Calculated properties

## orthorhombic Ge2NiY [No. 63], (0 0 1) face, 4.1 Å thick film
DFT (r2SCAN) results
⟨d_NN⟩: 2.519 Å
film thickness measured between the outermost atomic centers: 2.223 Å
shortest interatomic distance: 2.376 Å

## monoclinic S2Sc3Te2 [No. 12]
DFT (PBEsol) results
cell volume per atom: 22.7 Å3/atom

## trigonal In2NP [No. 156], zirconium-for-indium substitution (site 2 of 6), 1/18 substitution
r²SCAN+D3(BJ) results
remark: doubtful: it includes the strain energy of another functional's geometry
substitutional energy: -1.70 eV

## orthorhombic F3H3InN [No. 39]
DFT (r2SCAN) results
calculated VBM–CBM gap: 5.08 eV

## Ag2ZnAsS4 [I-4]
BEEF-vdW results
calculated VBM–CBM gap: 0.00 eV

## monoclinic CNbV [No. 12], neutral vanadium on the niobium site, supercell of 36 atoms
DFT-LDA results
N(E) within ~0.4 eV of E_F: 0.658 states/eV per atom

## tetragonal PbO (lead monoxide) [No. 87]
hybrid DFT (HSE06) results
calculated widest gap in the density of states around E_F: 2.077 eV
calculated HOMO-LUMO gap: 2.077 eV
experiment: PbO (tetragonal alpha-PbO, P4/nmm): band gap 1.9 eV (optical measurement)

## MnPtNi2N [P4/mmm], Cu substituting for Mn, 1 in 8
r²SCAN+rVV10 results
N(E) within ~0.4 eV of E_F: 0.740 states/eV per atom
spin polarisation in the vicinity of the Fermi level: -21.06 %
total spin magnetic moment of the cell: 2.163 μ_B
largest local magnetic moment (spin contribution): 3.263 μ_B

## monoclinic CNbTa3 [No. 12]
DFT (PBEsol) results
lowest q = 0 optical phonon frequency ν_opt (minus sign if imaginary): 58.42 cm^-1

## MgAl2O4 [I41/amd]
GW (G0W0@r²SCAN) results
calculated widest gap in the density of states around E_F: 8.154 eV
calculated HOMO-LUMO gap: 8.154 eV

## tetragonal Ba3Cl2In2O5 [No. 139], neutral chlorine vacancy defect, 24-atom cell, chemical potentials of the pure elements
r²SCAN+D3(BJ)-ATM results
ΔE_f: 4.61 eV

## BeZnMg6S8 [Amm2]
DFT (r2SCAN) results
average electron effective mass: 0.33 m0

## rhombohedral Hf5N4 [No. 166], (10-11) face, 8.2 Å thick film
DFT (r2SCAN) results
⟨d_NN⟩: 2.165 Å
film thickness measured between the outermost atomic centers: 7.978 Å
shortest interatomic distance: 2.011 Å

## trigonal Ce2O2S [No. 164], (11-20) face, 3.9 Å thick film
MS0 results
remark: doubtful: it includes the strain energy of another functional's geometry
E_surf: 0.83 J m-2

## orthorhombic HfNZr2 [No. 36], neutral hafnium vacancy defect, 32-atom cell, chemical potentials of the pure elements
N12 results
remark: doubtful: it includes the strain energy of another functional's geometry
ΔE_f: 4.22 eV

## orthorhombic LuFeO3 [Pnma], (100) surface, 11.0 Å film
DFT (PBEsol) results
N(E) within ~0.2 eV of E_F: 0.491 states/eV per atom
spin polarisation in the vicinity of the Fermi level: -76.77 %

## cubic InPtZnZr [No. 216], (1 1 0) face, 4.6 Å thick film
r²SCAN+SOC results
N(E) within ~0.2 eV of E_F: 0.879 states/eV per atom

## tetragonal BiCaCu [No. 129], (0 0 1) face, 13.8 Å thick film
HSE12s results
remark: doubtful: it includes the strain energy of another functional's geometry
E_surf: 0.36 J m-2

## monoclinic Ca4InPd [No. 15], (0 0 1) face, 8.4 Å thick film
MACE-MPA-0 (machine-learned potential) results
E_surf: 0.57 J m-2

## tetragonal CaP2Ru2 [No. 139], potassium-for-calcium substitution, 1/5 substitution
PET-OMat-S (machine-learned potential) results
substitutional energy: 1.98 eV

## Rb2CaZn2Se2S2 [Cm]
DFT (r2SCAN) results
remark: doubtful
directionally averaged hole effective mass (harmonic mean): 0.887 m0

## PtPdTe2Se2 [Pc], (010) surface, 6.5 Å film
DFT (PBEsol) results
electron affinity (EA): 4.66 eV

## tetragonal Ge4La2Pd3Ru [No. 115], neutral ruthenium on the palladium site (5-fold site), 30-atom cell, chemical potentials of the pure elements
DFT (PBEsol) results
ΔE_f: 0.91 eV

## monoclinic C8Mo5Nb2Ta [No. 6]
DFT (r2SCAN) results
density: 9.070 g/cm^3
⟨d_NN⟩: 2.184 Å
cell parameter a: 5.901 Å
unit cell dimension b: 5.693 Å
unit-cell parameter c: 5.923 Å
β (conventional cell): 119.9 degrees

## Sc4S [R-3m], (10-11) surface, 11.7 Å film
r²SCAN-L results
N(E) within ~0.2 eV of E_F: 1.196 states/eV per atom

## In7P2As4Sb [Cm], Pb substituting for In (site 7 of 7), 1 in 21
hybrid DFT (HSE06) results
remark: doubtful: it includes the strain energy of another functional's geometry
substitutional energy: 1.43 eV

## rhombohedral CdS6Zn5 [No. 146], neutral interstitial sulfur, 24-atom cell, chemical potentials of the pure elements
DFT (PBEsol) results
ΔE_f: 1.66 eV

## orthorhombic CdTe3Zn2 [No. 36], (1 0 0) face, 6.6 Å thick film
DFT-LDA results
electron affinity (EA): 3.70 eV

## tetragonal HfNbSn [No. 139], (1 0 0) face, 8.0 Å thick film
DFT (PBEsol) results
work function φ: 4.39 eV

## Zr5Sc3Pb8 [Cm]
PET-OMAD-S (machine-learned potential) results
bulk modulus: 79 GPa

## trigonal As2KPb2Rb [No. 156], cesium-for-rubidium substitution, 1/4 substitution
DFT (r2SCAN) results
cell parameter a: 4.333 Å
unit-cell parameter c: 12.86 Å
average distance from the dopant site to its 3 nearest neighbors: 3.466 Å
change in average atomic volume: 1.033 %

## monoclinic Hf2S7Se3Zr3 [No. 8], 2D sheet, 2-layer stack
MS0 results
VBM depth below vacuum: 6.21 eV